Within r2SCAN+U, CuMg$_4$O$_5$ (copper magnesium oxide) (space group No. 12) is found to have a net moment of 0.0 μB/atom.
The (041) surface of HoErReB6 (space group Pbam) was studied in r2SCAN+rVV10, where its surface energy equals 2.7 J/m2.
A (1 3 $\bar{3}$) slab of HfTi$_2$N$_3$ (hafnium titanium nitride) (space group No. 15) was studied in r²SCAN, where its work function equals 2.5 eV.
Ca14Ti13H2O39 (space group Pm) was studied in r2SCAN+U, where its bulk modulus equals 154 GPa.
dicalcium diarsenate (space group No. 62) was studied in r²SCAN, where its volume equals 14 Å³/atom.
Within r²SCAN, Sr$_2$Ag$_2$O$_5$ (strontium silver oxide) (space group No. 84) is found to have a shear modulus of 34 GPa and a Young's modulus of 90 GPa.
Within r2SCAN+rVV10, Mg$_2$In$_{12}$Sn$_{10}$PTe$_{23}$ (space group No. 44) (remark: with spin-orbit coupling) is found to have an energy above competing phases of 61 meV/atom.
Within r²SCAN, RbAlTe2 (space group I4/mcm) is found to have a volume of 35 Å³/atom.
Sc2Co2In (space group P4/mbm) was studied in r²SCAN, where its bulk modulus equals 91 GPa.
ZrTi$_5$N$_5$ (zirconium titanium nitride) (space group No. 8) was studied in r²SCAN, where its net moment equals 0.0 μB/atom.
NiV2O6 (space group Pmma) was studied in r2SCAN+U, where its volume equals 13 Å³/atom. As measured, NiV2O6 (P-1) has a volume of 10.88 Å³/atom (diffraction).
L21 MnCo$_2$As was studied in the study of a magnetic slab (r2SCAN), where its calculated gap in the insulating spin channel at the face equals 0.00 eV.
Mg$_5$Cr$_7$O$_{16}$ (magnesium chromium oxide) (space group No. 20) was studied in r2SCAN+U, where its energy of formation equals -2.6 eV/atom.
NaNbSe2 (space group P63/mmc) was studied in r2SCAN+rVV10, where its density equals 5.65 g/cm³, its energy above competing phases equals 12 meV/atom and its cohesive energy equals 4.52 eV/atom.
NaLiSi10O21 (space group P-1) was studied in HSE, where its calculated least direct gap equals 6.28 eV.
Within r²SCAN, a (1 1 2) slab of Ni$_4$Pd$_2$In$_2$N (nickel palladium indium nitride) (space group No. 123) (treated as non-magnetic) is found to have a surface energy of 1.4 J/m2.
Ca$_2$ThMoO$_4$(AsO$_4$)(PO$_4$) (space group No. 109) was studied in r²SCAN, where its net moment equals 0.0 μB/atom.
CsBa$_{20}$O$_{20}$ (cesium barium oxide) (space group No. 69) was studied in r2SCAN+rVV10, where its bulk modulus equals 24 GPa.
Within r²SCAN, a (0 0 1) slab of CsHf$_2$S$_4$ (cesium hafnium sulfide) (space group No. 11) is found to have a surface energy of 0.3 J/m2.
Lu6Y4Te15 (space group C2/m) (element: Te) was studied in r2SCAN+D4, where its energy of a vacancy of Te in a face equals 3.58 eV.
aluminium thiophosphate (space group No. 112) was studied in HSE, where its net moment equals 0.0 μB/atom.
Within r²SCAN, Sr$_{29}$La$_2$O$_{32}$ (strontium lanthanum oxide) (space group No. 139) (elements: metals) is found to have an energy of the cheapest swap of two unlike atoms of -0.17 eV.
Nb$_7$VO$_{20}$ (niobium vanadium oxide) (space group No. 71) was studied in r²SCAN, where its energy of formation equals -2.8 eV/atom.
Within the study of a defect (r2SCAN+rVV10, along one configuration coordinate), a S-for-Br substitution in HgZnBr$_4$ (mercury zinc bromide) (space group No. 82) is found to have a width of the defect's emission band at half its height, at 300 K of 0.41 eV and a defect's Huang-Rhys factor of 25.4.